First-principles data

formula & symmetry & system & method & remark & calculated E_gap [eV] & observed \\
\hline
fergusonite LuNbO4 & - & -2% uniaxial deformation along [010] & r2SCAN & - & 4.10 & - \\
YCl3 & Pmmn & - & HLE17 & - & 4.38 & - \\
Ba2PbUO6 & Fm-3m & - & r2SCAN & - & 1.21 & - \\
SrFeBi2O6 & R3 & spins up-up-down & sX-LDA & - & 0.75 & - \\
Li2PtH6 & Fm-3m & -2% uniaxial deformation along [110] & GLLB-SC & - & 4.50 & - \\
HgTe & F-43m & -1% equibiaxial strain in (110) & HSE06 & - & 0.00 & unstrained HgTe (zincblende, F-43m): band gap = 0.0 eV (298 K, zero-gap, direct) \\
Ca2ZrPdO6 & Fm-3m & - & OFR2 & - & 1.63 & - \\
K2LiGaF6 & Fm-3m & under 5 GPa & revPBE0 & - & 10.19 & - \\
Zr2Zn3Al3 & Pmmm & - & HSE06 & - & 0.00 & - \\
beta-GaS & - & strained +2.25% in shear between [11-20] and [1-100] & HSE06+D3 & - & 2.45 & unstrained GaS (beta polytype, hexagonal, P63/mmc): band gap = 2.59 eV (77 K) \\
WOS & P4/nmm & - & PBEsol+SOC & - & 0.00 & - \\
Sn4Zn2Se5Te & P3m1 & same cell size and shape as Hg4Zn2Se5Te & r2SCAN & - & 0.00 & - \\
HfPdSb & P-62m & (0001) in-plane biaxial strain of +1%, no out-of-plane cell relaxation & HSE06 & - & 0.00 & - \\
CaTe & Pm-3m & at 1.5 GPa & SCAN & doubtful: the gap is so narrow that the bands may be crossed or inverted & 0.13 & CaTe (Fm-3m) at ambient pressure: optical gap = 4.1 eV \\
MoH3F3 & R3m & under 4 GPa & DD-RSH-CAM & - & 5.73 & - \\
Ca3HfTiO7 & I4mm & at 8 GPa & DD-PBE0 & - & 3.68 & - \\